Computed values

- RbCdF3 (R-3): r²SCAN bulk modulus 40 GPa, shear modulus 12 GPa, Young's modulus 32 GPa [lab value: RbCdF3 (Pm-3m): shear modulus = 25.7 GPa; RbCdF3 (perovskite (cubic), Pm-3m): bulk modulus = 61.4 GPa (298 K, adiabatic, ultrasonic pulse)]
- Ca3Mg (Pm-3m): r²SCAN+rVV10 bulk modulus 21 GPa, shear modulus 10 GPa, Young's modulus 26 GPa
- Ir2TaAl (I4/mmm): GGA-PBEsol bulk modulus 276 GPa, shear modulus 104 GPa, Young's modulus 276 GPa
- Sc3BeAl3Ge2 (P-62m): r²SCAN bulk modulus 98 GPa, shear modulus 72 GPa, Young's modulus 174 GPa
- TlAcSe2 (R-3m): r²SCAN bulk modulus 36 GPa, shear modulus 19 GPa, Young's modulus 48 GPa
- Re2P (Pnma): r²SCAN bulk modulus 316 GPa, shear modulus 197 GPa, Young's modulus 489 GPa [lab value: bulk modulus = 304 GPa (powder)]
- skutterudite RhP3: r²SCAN bulk modulus 162 GPa, shear modulus 109 GPa, Young's modulus 268 GPa
- TcSiP (C2/m): r²SCAN bulk modulus 201 GPa, shear modulus 142 GPa, Young's modulus 344 GPa
- NaCdF3 (R3c): r²SCAN bulk modulus 59 GPa, shear modulus 21 GPa, Young's modulus 57 GPa
- VO2F (Cc): r²SCAN+rVV10 bulk modulus 40 GPa, shear modulus 50 GPa, Young's modulus 106 GPa
- Li3UO4 (I4/mmm): r²SCAN+U bulk modulus 104 GPa, shear modulus 69 GPa, Young's modulus 170 GPa
- CsWO2(AsO4) (Fddd): r²SCAN bulk modulus 48 GPa, shear modulus 26 GPa, Young's modulus 66 GPa